Simulation summary

Q: What does PBE give for Y2LuScO6 (P3m1, #156)?
A: The hole eff. mass (directional harmonic avg.) is 0.904 m0.

Task: estimate the rev-vdW-DF2 result for PbBr2 (P-3m1).
Answer: volume per atom 35.3 Å3/atom
As measured, PbBr2 (Pnma) has a volume of 30.32 Å³/atom (diffraction).

Task: estimate the PBE+rVV10L+U result for ordered W0.5Mo0.5O3 (Pmm2, #25) (-0.75% uniaxial strain along [001]) (remark: doubtful).
Answer: hole eff. mass (directional harmonic avg.) 1.681 m0

Task: estimate the GFN1-xTB (tight binding) result for SnZr2WS8 (P3m1, #156) (remark: doubtful: it relaxed to a cell whose proportions differ from the given one's by over 8%).
Answer: bulk modulus B0 49 GPa

Task: estimate the vdW-DF-C09 result for CuAu-I ordered In0.5Ga0.5As (P-4m2, #115).
Answer: theoretical bandgap energy 0.00 eV
Measurements on In0.5Ga0.5As (alloy) find a band gap of 0.8 eV (polycrystal, 100 K, direct, n = 5e16 to 2.5e18 cm-3, photoconductivity).

Task: estimate the SevenNet-l3i5 (machine-learned potential) result for NbMoSe4 (Cm, #8) (remark: doubtful: it includes the strain energy of another functional's geometry).
Answer: enthalpy of formation -0.75 eV/atom

Task: estimate the MS2 result for Fe3Co3Si2 (R3m, #160) (+1% biaxial strain in the (0001) plane).
Answer: magnetic moment per atom 1.38 Bohr magnetons per atom
When unstrained Fe1.5Co1.5Si (alloy, Fm-3m) is measured, the saturation moment per atom is 1.405 μB (1.8 K, SQUID magnetometry).

Q: What does SCAN give for GeZnSeTe (P-6m2, #187) (remark: doubtful)?
A: The density of electronic states g(E) within roughly 0.2 eV on either side of the Fermi level is 0.129 states/eV per atom.